{"formula": "CuAlSnSe4", "sg": "Imma", "xc": "r²SCAN+SOC", "valence spin splitting [meV]": 0.00, "valence spin splitting coefficient α [eV Å]": 0.00, "conduction spin splitting [meV]": 0.00, "conduction spin splitting coefficient α [eV Å]": 0.00}
{"formula": "Br2HK3", "sg": "P-3m1, no. 164", "xc": "r²SCAN+rVV10", "energy above hull [meV/atom]": 24, "cohesive energy [eV/atom]": 2.74, "density [g/cm³]": 2.48}
{"formula": "Ba4S6U", "sg": "R-3c, no. 167", "xc": "r²SCAN+rVV10", "distance to the next valence band of its spin [eV]": 0.19}
{"formula": "H2Na3O6Pu", "sg": "Fdd2, no. 43", "xc": "r2SCAN", "nearest neighbours (O–H) [Å]": 0.97, "nearest neighbours (Pu–O) [Å]": 1.89, "nearest neighbours (Na–O) [Å]": 2.27}
{"formula": "In4Sr", "sg": "Cmcm, no. 63", "xc": "r2SCAN", "permittivity at 633 nm (ε1)": -19, "permittivity at 633 nm (ε2)": 15}
{"formula": "NaLi2SbCl8", "sg": "P-1", "xc": "r²SCAN+SOC", "valence spin splitting [meV]": 0.00, "valence spin splitting coefficient α [eV Å]": 0.00, "conduction spin splitting [meV]": 0.00, "conduction spin splitting coefficient α [eV Å]": 0.00}
{"formula": "AgRu3Sc4", "sg": "R-3m, no. 166", "xc": "r2SCAN", "field gradient Vzz (Ag) [×10²¹ V/m²]": -0.62, "field gradient's asymmetry (Ag)": 0.00}
{"formula": "Al8Co4Sr", "sg": "I4/mmm, no. 139", "xc": "r2SCAN", "remark": "metallic, and in good metals electrons carry most of the heat", "bulk over shear modulus": 1.36, "longitudinal sound speed [km/s]": 6.97, "transverse sound speed [km/s]": 4.25, "mean sound speed [km/s]": 4.69, "Debye temperature [K]": 570, "minimum lattice thermal conductivity [W/(m K)]": 1.4}
{"formula": "CZr3", "sg": "Immm, no. 71", "xc": "r2SCAN", "energy of formation [eV/atom]": -0.46}
{"formula": "FeMn2N4Ru", "sg": "P1, no. 1", "xc": "r2SCAN", "mean Bader basin volume (Mn) [Å³]": 9.4, "mean Bader basin volume (Fe) [Å³]": 9.5, "mean Bader basin volume (Ru) [Å³]": 13.7, "mean Bader basin volume (N) [Å³]": 11.3}
{"formula": "BaO8TeV2", "sg": "P2_1/c, no. 14", "xc": "r²SCAN+SOC", "valence spin splitting [meV]": 0.00, "valence spin splitting coefficient α [eV Å]": 0.00, "conduction spin splitting [meV]": 0.00, "conduction spin splitting coefficient α [eV Å]": 0.00}
{"formula": "CeEuAl2O6", "sg": "Imm2", "xc": "r2SCAN", "magnetisation [T]": 0.64, "spin polarisation at Fermi level [%]": -10}
{"formula": "Ni4SbZr", "sg": "F-43m, no. 216", "xc": "r2SCAN", "elastic constant (C11) [GPa]": 232, "elastic constant (C12) [GPa]": 151, "elastic constant (C44) [GPa]": 76.6}
{"formula": "F6NaNpTl", "sg": "P-31c, no. 163", "xc": "r²SCAN shifted to the HSE06 gap", "refractive index at 589 nm (across c)": 1.52, "refractive index at 589 nm (along c)": 1.51}
{"formula": "MgPd2Au", "sg": "P4/mmm", "xc": "r2SCAN", "unscreened plasma energy of free electrons [eV]": 6.10, "least unscreened plasma energy over polarisations [eV]": 5.82, "plasmonic quality −ε1/ε2 at 633 nm": 0.18, "sunlight absorbed by an opaque piece [%]": 38, "daylight through a 10 nm film [%]": 23, "width of hyperbolic range [eV]": 0.00}
{"formula": "Zn3Zr4", "sg": "P6/mmm, no. 191", "xc": "r2SCAN", "shear modulus [GPa]": 52.1, "Young's modulus [GPa]": 134, "Poisson ratio": 0.28, "density [g/cm³]": 7.07, "hydrostatic bulk modulus [GPa]": 103, "universal anisotropy index": 0.06}
{"formula": "C12H16CoN6O2S2", "sg": "P-1", "xc": "r²SCAN+rVV10", "elastic constant (C44) [GPa]": 4.7, "elastic constant (C55) [GPa]": 9.2, "elastic constant (C66) [GPa]": 4.3, "elastic constant (C14) [GPa]": -2.1, "elastic constant (C15) [GPa]": -3.1, "elastic constant (C16) [GPa]": -2.6}
{"formula": "C12H12CoN10O2", "sg": "Aea2, no. 41", "xc": "r²SCAN+rVV10", "hole mass within layers [m_e]": 20, "hole density of states mass [m_e]": 11, "effective density of valence states at 300 K [per cm³]": 9.2e+20, "distance to the next valence band of its spin [eV]": 0.00, "distance to the valence top of the other spin [eV]": 0.19}
{"formula": "Au2F8Zn", "sg": "C2/m, no. 12", "xc": "r²SCAN+SOC", "valence spin splitting [meV]": 0.00, "valence spin splitting coefficient α [eV Å]": 0.00, "conduction spin splitting [meV]": 0.00, "conduction spin splitting coefficient α [eV Å]": 0.00}
{"formula": "TaAl", "sg": "P21/m", "xc": "r2SCAN", "mean Bader charge (Ta) [e]": -0.22, "mean Bader charge (Al) [e]": 0.22}
{"formula": "Cu2GePt2", "sg": "R-3m, no. 166", "xc": "r2SCAN", "colour CIELAB (L*)": 78, "colour CIELAB (a*)": 2, "colour CIELAB (b*)": 13, "colour CIELAB (C*)": 13}
{"formula": "In3S8Sc3Ti", "sg": "R-3m, no. 166", "xc": "r2SCAN", "field gradient Vzz (Sc) [×10²¹ V/m²]": -0.80, "field gradient's asymmetry (Sc)": 0.60, "quadrupole coupling size (Sc) [MHz]": 4.27, "highest NQR line (Sc) [MHz]": 0.881, "field gradient Vzz (In) [×10²¹ V/m²]": -3.81, "field gradient's asymmetry (In)": 0.18}
{"formula": "monoclinic FeO4P", "xc": "r²SCAN+U", "elastic constant (C11) [GPa]": 110, "elastic constant (C12) [GPa]": 53.1, "elastic constant (C13) [GPa]": 66.5, "elastic constant (C22) [GPa]": 95.8, "elastic constant (C23) [GPa]": 29.3, "elastic constant (C33) [GPa]": 130}
{"formula": "Ni6ZnAl", "sg": "P-6m2", "xc": "r2SCAN", "permittivity at 633 nm (ε1)": -13, "permittivity at 633 nm (ε2)": 22}
{"formula": "ordered Zr0.75Ti0.25Se2", "sg": "R-3m, no. 166", "xc": "r²SCAN+SOC", "valence spin splitting [meV]": 0.00, "valence spin splitting coefficient α [eV Å]": 0.00, "conduction spin splitting [meV]": 0.00, "conduction spin splitting coefficient α [eV Å]": 0.00}
{"formula": "UHBrCl", "sg": "R3m", "xc": "r²SCAN+rVV10", "distance to the next valence band of its spin [eV]": 0.00}
{"formula": "CH10AlFN2O6P2", "sg": "Cmcm", "xc": "HSE06", "calculated least direct gap [eV]": 7.45, "calculated band gap with spin-orbit coupling [eV]": 7.34}
{"formula": "Be2Cl8NpRb", "sg": "R-3, no. 148", "xc": "r²SCAN+rVV10", "distance to the next valence band of its spin [eV]": 0.11, "distance to the valence top of the other spin [eV]": 1.46}
{"formula": "Cu2(SeO3)2·H2O", "sg": "P2_1/c, no. 14", "measured": "volume = 11.85 Å³/atom (diffraction)", "xc": "r²SCAN+U", "volume [Å³/atom]": 11.9}
{"formula": "C2DyKO6", "sg": "C2/c, no. 15", "xc": "r2SCAN", "hole mass (at 13° from [101]) [m_e]": 2.2, "hole mass (along b) [m_e]": 2.9, "hole mass (along [10−1]) [m_e]": 14}
{"formula": "AsBaCa", "sg": "I4/mmm, no. 139", "xc": "r²SCAN+rVV10", "mean Bader basin volume (Ba) [Å³]": 31.3, "mean Bader basin volume (Ca) [Å³]": 17.0, "mean Bader basin volume (As) [Å³]": 43.9}
{"formula": "LiNbRb2S4", "sg": "P-1, no. 2", "xc": "r²SCAN+rVV10 shifted to the HSE06 gap", "onset of direct absorption at 1 per μm [eV]": 3.40, "calculated onset above band gap [eV]": 0.15, "onset of direct absorption at 10 per μm [eV]": 3.51, "direct absorption at 589 nm [per μm]": 0.00, "efficiency of an ideal solar cell 0.5 μm thick by direct absorption [%]": 1.7}